Simulation summary

With DFT (LDA), we obtain for a (1 0 1)-oriented surface of argutite (GeO2) (4.8 Å thick) a surface energy of 1.45 J m⁻². With rVV10, we obtain for L10 NiFe(1 1 0) (10.5 Å thick) a net magnetization of 1.64 μ_B/atom. Calculations on the point defect Cl_Se (next to 3 W) in TaWSe4 (P-6m2, no. 187) (+0.5% (0001) epitaxial strain, dopant fraction 1/16) with DFT-PBE (remark: doubtful: it includes the strain energy of another functional's geometry) yield a substitutional energy of 0.67 eV. With DFT-PBEsol, we obtain for a neutral As-on-P antisite in InGaPAs (Pmm2) (32-atom cell, from the pure elements) a ΔE_f of 0.09 eV. Calculations on Mg4CdHgZn2S8 (Cm, no. 8) with DFT-PBEsol yield a directionally averaged hole effective mass (harmonic mean) of 0.399 m0 and an energy of mixing ΔE_mix (reference states: Mg2CdZnS4 and Mg2HgZnS4, both in space group Pm) of -0.039 meV atom⁻¹. Calculations on a film with its surfaces parallel to the (100) planes of Ga2O3 (about 12 Å thick, with indium in place of the outermost gallium) with DFT-PBE yield a calculated band gap of 2.32 eV. With MACE-MPA-0 (machine-learned potential), we obtain for LuN (Fm-3m) an enthalpy of formation of -1.92 eV per atom. Experimentally, it has a formation enthalpy of -339 kJ/mol, or -1.76 eV/atom (rock salt). Calculations on the point defect S_Cu^0 in CuGaS2 (P4/mmm, no. 123) (cell size N_atoms = 32) with DFT-r2SCAN yield an average outward displacement of the defect's nearest neighbors of 0.042 angstrom and a greatest distance moved by any host atom of 0.320 angstrom. With DFT (LDA), we obtain for a neutral Al vacancy (site 4 of 7) in Al7P6As (Cm) (42-atom cell, from the pure elements) (remark: doubtful: it includes the strain energy of another functional's geometry) a ΔE_f of 5.00 eV. With DFT-PBE, we obtain for a neutral Ge-on-Si antisite (site 7 of 9) in GeSi9 (Cm) (30-atom cell, Si-rich) a ΔE_f of -0.03 eV. Calculations on fcc Ni with DFT-r2SCAN yield a density of electronic states g(E) within roughly 0.4 eV on either side of the Fermi level of 1.201 states/eV per atom, a spin polarization P close to the Fermi level of -77.29 % and a highest spin moment of any atom of 0.739 Bohr magnetons. When Ni (Fm-3m) is measured, the ordered moment is 0.62 μB (for Ni, neutron scattering). Calculations on alpha-Hf(11-20) (8.0 Å thick) with DFT-PBE yield a surface energy of 1.85 J m⁻². Calculations on Ge3Sn (P3m1, no. 156) with DFT-r2SCAN (remark: doubtful) yield a density of electronic states g(E) within roughly 0.4 eV on either side of the Fermi level of 0.127 states/eV per atom. Calculations on Mg2SnGeO6 (R3, no. 146) with PBE+D3(BJ) yield a volume of 10.8 A^3/atom. With PET-OMAD-S (machine-learned potential), we obtain for Hf3ZrTi2C3N3 (P31m, no. 157) a shear modulus (VRH average) of 136.2 GPa, a modulus of elasticity (Hill average) of 340.7 GPa, a maximum zone-centre phonon frequency ω_max of the modelled cell of 723.5 cm⁻¹ and an energy of mixing ΔE_mix (reference states: HfZrCN and HfTiCN, both in space group P3m1) of 12.75 meV atom⁻¹. Calculations on YAlSi (Cmcm) with PET-MAD-S 1.6 (machine-learned potential) yield a volume of 19.6 A^3/atom. As measured, it has a volume of 19.57 Å³/atom (diffraction).